DFT results

* Mg3FeF8 (Cmmm): DFT (r2SCAN) largest single-site spin moment (m_max) 3.616 Bohr magnetons
* copper chromium disulfide (R3m): DFT (LDA) largest single-site spin moment (m_max) 2.803 Bohr magnetons; vs observed: ordered moment = 2.37 μB (for Cr, by neutron diffraction)